{"compound": "(023) pseudobrookite Fe2TiO5 surface", "method": "r2SCAN+U+rVV10", "ionization potential (semilocal DFT) [eV]": 6.94, "CBM depth below vacuum (semi-local functional) [eV]": 4.35}
{"compound": "Tl2Sc3Te6", "space_group": "C2/m", "method": "r2SCAN meta-GGA", "surface energy for the energetically favored orientation and termination [J m-2]": 0.15}
{"compound": "YPdAg", "space_group": "Pmma", "method": "r2SCAN meta-GGA", "formation enthalpy [eV atom⁻¹]": -0.56}
{"compound": "Sc2O", "space_group": "R-3m", "method": "r2SCAN+rVV10", "magnetic moment per atom [Bohr magnetons per atom]": 0.00}
{"compound": "CuB4O7", "space_group": "Cmcm", "system": "bands: r2scan, kelvin: 600", "method": "r2SCAN+DMFT on the frontier bands at 600 K, paramagnetic", "paramagnetic gap from DMFT on the frontier bands [eV]": 5.0, "screened local moment along a single axis in paramagnetic frontier-band DMFT [μ_B]": 1}
{"compound": "Ag16ScGa15Te8S24", "space_group": "P1", "method": "r2SCANh", "formation enthalpy [eV atom⁻¹]": -0.61}
{"compound": "OsBe15Sn16As32", "space_group": "P-4", "method": "r2SCAN meta-GGA", "D_calc [g/cm3]": 5.35, "decomposition energy ΔEd (compound minus competing phases) [meV per atom]": 43, "cohesive energy per atom [eV atom⁻¹]": 3.47, "total density of states (TDOS) at EF [per eV per atom]": 0.08}
{"compound": "(11-1) Ni5B2 surface", "space_group": "C2/c", "method": "RPBE", "hydrogen adsorption energy calculated with the RPBE functional [eV]": -0.57}
{"compound": "HgZn4Se4S", "space_group": "Imm2", "method": "r2SCAN meta-GGA", "Eb (hydrogenic donor) [meV]": 12.9, "aB* of a hydrogen-like donor [angstrom]": 48.9, "static dielectric constant for point-charge screening": 11.4}
{"compound": "Ir2Al", "space_group": "Pnma", "method": "r2SCAN meta-GGA", "formation enthalpy [eV atom⁻¹]": -0.57}
{"compound": "open-framework Si (Si24)", "system": "vanadium substitutional", "method": "r2SCAN, against HSE06's band edges", "acceptor level above the VBM [eV]": 0.34, "depth ΔE of the deepest defect level from the closer of Ec and Ev [eV]": 0.34}
{"compound": "NaCuZrSe3", "space_group": "Cmcm", "method": "HSE06 hybrid DFT", "calculated smallest direct gap [eV]": 0.97, "calculated band gap in the presence of spin-orbit coupling [eV]": 0.86, "observed": "NaCuZrSe3 (Pnma): band gap 1.0 eV (powder, diffuse reflectance), optical gap 1.0 eV (at an unstated temperature, by diffuse reflectance, on a powder)"}
{"compound": "(210) La2MgCo2 surface", "space_group": "P4/mbm", "method": "r2SCAN meta-GGA", "surface energy σ [J m-2]": 0.94}
{"compound": "(201) Ti8N5 surface", "space_group": "P-4m2", "method": "r2SCAN meta-GGA", "surface energy σ [J m-2]": 2.22}
{"compound": "Ca2Pd2Al", "space_group": "C2/c", "method": "r2SCAN meta-GGA", "cell volume per atom [Å³/atom]": 21.6}
{"compound": "(110) FeRh2Cd surface", "space_group": "P4/mmm", "method": "r2SCAN meta-GGA", "work function Φ [eV]": 4.62}
{"compound": "RaIr2O6", "space_group": "P-31m", "system": "neutral O vacancy, O-rich", "method": "r2SCAN meta-GGA", "defect formation enthalpy ΔHf [eV]": 2.96}
{"compound": "Ni2Be", "space_group": "I4/mmm", "method": "r2SCAN meta-GGA", "D_calc [g/cm3]": 7.57, "decomposition energy ΔEd (compound minus competing phases) [meV per atom]": 30, "cohesive energy per atom [eV atom⁻¹]": 4.65, "total density of states (TDOS) at EF [per eV per atom]": 0.52}
{"compound": "Ti5VIr6", "space_group": "Immm", "system": "(123) surface", "method": "r2SCAN meta-GGA", "r²SCAN adsorption energy E_ads of molecularly adsorbed H2O [eV]": -0.97}
{"compound": "Sc5As4Te", "space_group": "P63/mmc", "method": "r2SCAN+rVV10", "shear modulus [GPa]": 59, "elastic modulus (E) [GPa]": 145}
{"compound": "BaGaN", "space_group": "C2/m", "method": "r2SCAN meta-GGA", "shear modulus [GPa]": 29, "elastic modulus (E) [GPa]": 73}
{"compound": "Ti3SiN", "space_group": "Cmcm", "system": "neutral nitrogen monovacancy, N-rich limit", "method": "r2SCAN meta-GGA", "defect formation enthalpy ΔHf [eV]": 4.70}
{"compound": "Hf3Ni7Si4", "space_group": "C2/m", "method": "r2SCAN meta-GGA", "formation enthalpy [eV atom⁻¹]": -0.75}
{"compound": "AgW7Se16", "space_group": "Cm", "method": "HSE06 hybrid DFT", "calculated energy band gap [eV]": 0.00}